rubidium potassium chloride (RbK5Cl6) (C2/m, No. 12), ε_biax = +2.25% in the (100) plane by DFT (PBEsol) → atomic volume 31.9 Å3/atom
NbSTe (R3m, No. 160) by PET-OMAD-S (machine-learned potential) → atomic volume 21.7 Å3/atom
lithium hexafluoroaurate (R-3, No. 148), ε_biax = -0.8% in the (0001) plane by DFT (LDA) → atomic volume 10.5 Å3/atom
Ba2PbTiO6 (P4/mmm), at 8 GPa by vdW-DF → atomic volume 14.4 Å3/atom
lithium titanium tungsten oxide (Li2TiWO6) (R3, No. 146), uniaxial strain ε = +1.2% along [0001] by MACE-MPA-0 (machine-learned potential) → atomic volume 10.6 Å3/atom
Sr2OI2 (Cmmm, No. 65) by MACE-MPA-0+D3(BJ) (machine-learned potential) → atomic volume 29.4 Å3/atom [measured: Sr2OI2 (Ibam): volume = 31.09 Å³/atom (173 K, diffraction)]
magnesium zinc oxide (Mg2ZnO3) (P-3m1, No. 164), uniaxial strain ε = -0.5% along [0001] by PET-OMat-S (machine-learned potential) → atomic volume 9.8 Å3/atom
LiNa2As3S6 (P2/m, No. 10) by PET-MAD-S 1.6 (machine-learned potential) → atomic volume 18.2 Å3/atom
cadmium lead oxide (CdPbO3) (R32, No. 155) by SevenNet-l3i5 (machine-learned potential) → atomic volume 14.6 Å3/atom
O3-type VNaS2 by PET-OMat-S (machine-learned potential) (remark: not the ground state) → atomic volume 18.3 Å3/atom [measured: VNaS2 (R3m): volume = 16.98 Å³/atom (diffraction)]
oP10-iron tetraboride, ε_biax = -1.5% in the (010) plane by DFT (PBEsol) → atomic volume 6.9 Å3/atom [measured: unstrained FeB4 (Pnnm): volume = 7.28 Å³/atom (diffraction)]
intermetallic Mn3Ga (Pm-3n, No. 223), uniaxial strain ε = +0.5% along [111] by DFT (PBEsol) → atomic volume 11.3 Å3/atom